First-principles data

Q: What does DFT-PBEsol give for orthorhombic FeRb2O4 (Cmcm)?
A: The reciprocal of the direction-averaged inverse hole effective mass is 2.268 m0 and the maximum spin magnetic moment on a single atom is 1.253 μ_B.

Q: What does DFT (r2SCAN) give for cubic Sn2Ir (Fm-3m) (ε_biax = +1.6% in the (001) plane, all other strains zero)?
A: The average nearest-neighbor distance ⟨d_NN⟩ is 2.790 Å, the shortest Ir–X distance (X in the first shell) is 2.790 Å and the distance from iridium to the furthest atom in its first coordination sphere is 2.790 Å.

Q: What does GLLB-SC give for monoclinic HfS3 (P2_1/m)?
A: The reciprocal of the direction-averaged inverse hole effective mass is 0.968 m0.

Q: What does HSE03 give for Ge4SeTe3 (Pmc21) (+3% biaxial strain in the (001) plane, other dimensions held)?
A: The calculated band-gap energy is 0.73 eV.

Q: What does PET-OMat-S (machine-learned potential) give for Fe2S3N (C2/m) (C2/m order with 0% unlike pairs)?
A: The ΔH_f is -0.15 eV per atom.

Q: What does DFT-PBEsol give for tetragonal MoFeBa2O6 (P4/mmm)?
A: The DOS within ~0.2 eV of E_F is 0.310 states/eV per atom, the spin polarisation near the Fermi level is -37.85 % and the maximum spin magnetic moment on a single atom is 3.445 μ_B.
In experiments on MoFeBa2O6 (Fm-3m), the ordered moment is 4.1 μB (for Fe, give or take 0.1, at 10 K, by neutron diffraction, on a powder).

Q: What does DFT-PBEsol give for monoclinic Pb6S5Se (C2/m)?
A: The cell volume per atom is 26.2 Å3/atom.

Q: What does DFT (r2SCAN) give for tetragonal Rh2CrMg (P4/mmm)?
A: The calculated band-gap energy is 0.00 eV.

Q: What does DFT (r2SCAN) give for trigonal Zr6C (P-31m)?
A: The ΔH_f is -0.27 eV per atom.

Task: estimate the DFT (r2SCAN) result for tetragonal Ni2LaS4 (I4_1/a).
Answer: density ρ 4.693 g/cm³, average nearest-neighbor distance ⟨d_NN⟩ 2.306 Å, cell length a 6.867 Å, cell length c 11.54 Å and mean distance between the sulfur site and the 2 closest atoms 2.215 Å

Task: estimate the evGW0@r2SCAN result for CsLiTeBr4Cl2 (C2) (at 8 GPa).
Answer: calculated band-gap energy 3.48 eV

Q: What does mBEEF give for tetragonal CuPtIr2 (P4/mmm)?
A: The ΔH_f is 0.18 eV per atom.